First-principles data

When tetragonal LaOBiS2 (+1.5% uniaxial deformation along [110]) is calculated with r²SCAN+rVV10, the calculated band gap is 1.10 eV. Measurements on unstrained LaOBiS2 (layered BiS2-type, P4/nmm) find a band gap of 1.1 eV (ceramic, 300 K, ultraviolet photoemission). We ran PW91 on a nanosheet of BiSbSeTe2 (remark: doubtful) and found that its IP is 5.85 eV. We ran DFT (LDA) on ilmenite NaSbO3 in R-3 ((0001) biaxial strain, ε = +0.5%) (remark: doubtful) and found that its directionally averaged hole effective mass (harmonic mean) is 4.414 m0. When LaRhAs in I41md (-1.5% uniaxial deformation along [110]) is calculated with DFT-r2SCAN, the volume is 21.9 Å³ per atom. When unstrained LaRhAs (I41md) is measured, the volume is 21.84 Å³/atom (diffraction). We ran DFT-PBE on HgMgSeTe in R3m (remark: doubtful: the gap is so narrow that the bands may be inverted) and found that its directionally averaged hole effective mass (harmonic mean) is 0.077 m0. We ran SevenNet-0 (machine-learned potential) on TaNbVN3 in P3m1 ((0001)-plane biaxial strain: +3.6%, cell clamped out of plane) and found that its elastic strain energy is 60.38 meV atom⁻¹ and its average in-plane stress (tensile positive) is 23.24 GPa. When TiNbSi4 in Amm2 is calculated with PET-MAD-S 1.6 (machine-learned potential), the G_H is 93.34 GPa, the polycrystalline Young's modulus (Hill) is 228.9 GPa, the VRH Poisson's ratio is 0.226, the polycrystalline longitudinal sound velocity is 7.360 km/s, the speed of sound (shear waves, polycrystal) is 4.379 km/s and the elastic Debye temperature θ_D is 593.4 K. We ran PET-OMat-S (machine-learned potential) on TlAlPAs in Cc (remark: without LO-TO splitting) and found that its top zone-centre optical mode is 417 cm^-1. We ran DFT-PBE on TaRuS4 in P21/c and found that its volumetric mass density is 6.694 g/cm³, its mean nearest-neighbour distance is 2.386 Å, its lattice constant a is 5.954 Å, its b-axis lattice constant is 5.822 Å, its unit cell dimension c is 5.872 Å and its lattice angle β of the conventional cell is 90.66 degrees. When Zr5TiN6 in Pmmm ((001) biaxial strain, ε = -2%) is calculated with PET-OMat-S (machine-learned potential), the volume is 11.5 Å³ per atom. When CuZn3O4 in Cm is calculated with SevenNet-l3i5 (machine-learned potential), the formation energy per atom is -1.13 eV/atom. When ordered Mg0.5Zn0.5O in R3m ((0001) biaxial strain, ε = -4.5%) is calculated with DFT-PBEsol, the calculated smallest direct gap is 1.579 eV. When Mg0.5Zn0.5O (alloy, P63mc) is measured, the band gap is 4.5 eV (film). We ran PET-MAD-S 1.6 (machine-learned potential) on InB2AsSb2 in I-4m2 and found that its C44 is 3.61 GPa. We ran DFT-PBEsol on CrCuSeTe in P3m1 (-1.6% uniaxial deformation along [0001]) (remark: doubtful) and found that its uniaxial stress σ (positive in tension) is -1.039 GPa. When Mg2HgZnO4 in I4mm is calculated with DFT-PBE, the volume is 11.8 Å³ per atom. When CuBiSbCl in P3m1 (external pressure of 2 GPa) is calculated with DFT-HSE06, the calculated smallest direct gap is 1.408 eV. We ran GW (G0W0 from PBE) on B1 BaS and found that its calculated smallest direct gap is 3.539 eV. In experiments on BaS (Fm-3m), the smallest direct gap is 3.94 eV (NaCl structure, 2 K, at X). We ran DFT-PBEsol on In3AlP2As2 in Pmm2 and found that its formation energy per atom is -0.26 eV/atom. We ran PBE0 on HfTiSn3S5Se5 in P3m1 ((0001) biaxial strain, ε = -1.5%) (remark: doubtful: it includes the strain energy of another functional's geometry) and found that its elastic strain energy is 9.819 meV atom⁻¹. We ran DFT-PBE on BaAg2ZrTe4 in Cmm2 (external pressure of 4 GPa) (remark: without LO-TO splitting) and found that its top zone-centre optical mode is 244 cm^-1. When VFe3N in P4/mmm ((110) biaxial strain, ε = -0.5%) is calculated with DFT-PBEsol (remark: doubtful), the magnetic moment per atom is 0.72 μB per atom. When RbO4Cl in F-43m is calculated with PBEsol+D3(BJ) (remark: without LO-TO splitting), the top zone-centre optical mode is 1042 cm^-1. When Fe4Pt5Ni7 in P-4m2 (strained +1.5% in shear between [100] and [001]) is calculated with DFT-PBEsol, the magnetic moment per atom is 1.17 μB per atom. When Sr2ZrRuO6 in C2/m is calculated with DFT-PBEsol, the electronic DOS in a window of about ±0.2 eV centered on the Fermi energy is 0.275 states/eV per atom, the degree of spin polarisation around E_F is -95.24 % and the largest local spin magnetic moment μ_spin is 1.337 μB.